Calculated properties

Crystal	Symmetry	Case	experiment	Method	Remark	Result
zincblende Sn$_{0.5}$Ge$_{0.5}$	-	neutral missing Ge atom ($\mathrm{V_{Ge}}$), 32-atom supercell, Sn-rich conditions	-	DFT (PBEsol)	-	formation energy 1.71 eV
yttrium diboride (YB$_2$)	-	(11-20)-oriented slab, approximately 10 Å thick, with Zr on the outermost Y sites	-	DFT (PBEsol)	-	work function 3.87 eV
Fe$_3$Co	-	(010)-oriented slab, ~8 Å thick ({110} of the parent cubic lattice), outermost Co replaced by Mn	-	DFT (LDA)	-	density of states within about 0.2 eV of the Fermi level 1.120 states/eV per atom; spin polarisation near the Fermi level -10.16 %; largest spin moment on one atom 3.267 μB
ordered Hf$_{0.75}$Zr$_{0.25}$S$_{0.25}$Se$_{1.75}$	Cm	-	-	PET-MAD-S 1.6+D3(BJ) (machine-learned potential)	-	formation energy -1.60 eV/atom
TiGeO$_4$	Imm2	(100) surface, 7.4 Å thick film	-	DFT (PBEsol)	-	mean distance to the nearest neighbour 1.735 Å; distance between the film's outermost nuclei 5.932 Å; shortest distance between two atoms 1.717 Å
AgInCuSn	Pmn2$_1$	-	-	SevenNet-l3i5 (machine-learned potential)	without LO-TO splitting	highest zone-center phonon 153 cm-1
titanium disilicide (TiSi$_2$)	-	(001)-oriented slab, approximately 11 Å thick, with V on the outermost Ti sites	-	DFT (PBEsol)	-	mean distance to the nearest neighbour 2.463 Å; height between the outermost atoms 8.547 Å; distance from a replaced site to the nearest atom of the rest of the film 2.391 Å
ordered Hf$_{0.5}$Ti$_{0.5}$GaAs	C2	(100) surface, 8.9 Å thick film	-	DFT (r2SCAN)	-	surface energy 1.22 J/m2
ordered PtS$_{0.5}$SeTe$_{0.5}$	Pm	neutral H at an interstitial site ($\mathrm{H_{i}}$), 24-atom supercell	-	PBE+D3(BJ)	-	density of states within about 0.4 eV of the Fermi level 0.319 states/eV per atom
Ti$_4$Al$_2$CN	P-3m1	(10-10) surface, 10.5 Å thick film	-	MACE-MPA-0 (machine-learned potential)	-	surface energy 2.55 J/m2
K$_2$Na$_2$PCl	Pmn2$_1$	-	-	DFT (PBEsol)	-	volume 28.2 Å³/atom
ordered ZnS$_{0.5}$Se$_{0.5}$	R3m	-	-	Stillinger-Weber (force field)	-	volume 21.4 Å³/atom
Ir$_3$In	Pm-3m	Cd on the In site ($\mathrm{Cd_{In}}$), 1 of 8 replaced	-	BLYP	-	density of states within about 0.4 eV of the Fermi level 1.000 states/eV per atom
ordered CrMo$_{0.5}$W$_{0.5}$N$_2$	Fmm2	-	-	DFT (PBE)	doubtful	volume 9.2 Å³/atom
Co2C	Pnnm	(001) surface, 7.1 Å film	-	DFT (PBE)	-	density of states within about 0.2 eV of the Fermi level 1.435 states/eV per atom
AgCuIn4	I422	neutral In-on-Cu antisite, 24-atom cell	-	DFT (r2SCAN)	-	mean outward shift of the defect site's first shell of neighbours 0.135 Å; largest shift of a host atom 0.154 Å
ordered InTe$_{0.5}$Se$_{0.5}$	Pmn2$_1$	-	-	MACE-MPA-0 (machine-learned potential)	-	volume 31.8 Å³/atom
BaSrRuO$_4$	I4mm	-	-	DFT (PBEsol)	-	formation energy -2.16 eV/atom
ordered ZrSSe$_{0.5}$Te$_{0.5}$	Pm	two-dimensional (2D) nanosheet, layer count 2	-	PBE+D3(BJ)	-	work function 4.92 eV
zincblende carborundum	-	B on the C site ($\mathrm{B_{C}}$), 1 of 27 replaced	-	DFT (PBEsol)	doubtful: the moment doesn't fit the electron count, so bands are partly filled on this k-mesh	net spin moment of the cell 0.777 μB; largest spin moment on one atom 0.124 μB
V2RhCoGe2	Pmn21	(100) surface, 3.7 Å film	-	DFT (PBE)	-	density of states within about 0.2 eV of the Fermi level 1.187 states/eV per atom
wurtzite zinc(II) selenide	P6$_3$mc	(10-10) surface, 13.8 Å thick film	bulk ZnSe (wurtzite, P63mc): band gap 2.8 eV (0 K, direct)	rev-vdW-DF2	-	calculated band gap 1.56 eV
Mg$_5$In$_2$	C2/m	Ga on the In site ($\mathrm{Ga_{In}}$) (site 2 of 2), x_Ga = 25%	-	DFT (PBE)	-	lattice constant a 15.90 Å; lattice constant b 6.174 Å; lattice constant c 7.356 Å; mean distance from the doped site to its 10 nearest neighbours 2.969 Å; change in volume per atom -2.876 %
calcite-type ferric borate	-	neutral H at an interstitial site ($\mathrm{H_{i}}$), 40-atom cell, μ$_i$ = μ$_i$(pure element)	-	revPBE	doubtful: it includes the strain energy of another functional's geometry	formation energy 0.34 eV
ordered In$_{0.25}$Al$_{0.75}$As	Cm	(010) surface, 8.2 Å thick film	-	DFT (LDA)	-	ionization potential 5.36 eV
ordered Sn$_{0.5}$Ge$_{0.5}$S$_2$	P2/m	two-dimensional (2D) nanosheet, layer count 3	-	PBE+D3(BJ)	-	electron affinity 5.58 eV
ordered Cd$_{0.5}$Zn$_{0.5}$S$_{0.5}$Se$_{0.5}$	P3m1	In on the Zn site ($\mathrm{In_{Zn}}$) (next to 4 S), x_In = 12.5%	-	DFT (LDA)	doubtful	net spin moment of the cell 0.001 μB; largest spin moment on one atom 0.000 μB
Hf3TiO8	C222	-	-	DFT (PBEsol)	-	highest zone-centre vibration of the computed cell 835.8 cm⁻¹; energy of mixing from TiO2 and HfO2 in the I41/amd structure 16.02 meV/atom
BiSb$_3$S$_2$Te$_4$	Cm	-	-	r2SCAN+D3(BJ)	doubtful: the gap is so narrow that the bands may be inverted	electron effective mass 0.18 m_e
ordered W$_{0.5}$Mo$_{0.5}$Si$_2$	-	(010)-oriented slab, ~8 Å thick ({001} of the parent tetragonal lattice)	-	revPBE+SOC	doubtful	density of states within about 0.2 eV of the Fermi level 0.477 states/eV per atom
CuInW$_2$O$_8$	C2/c	-	volume 11.68 Å³/atom (diffraction)	DFT (PBEsol)	-	volume 11.5 Å³/atom
Ag$_2$CuNiAu$_4$Sn$_4$	C2/m	-	-	DFT (LDA)	-	density of states within about 0.4 eV of the Fermi level 0.415 states/eV per atom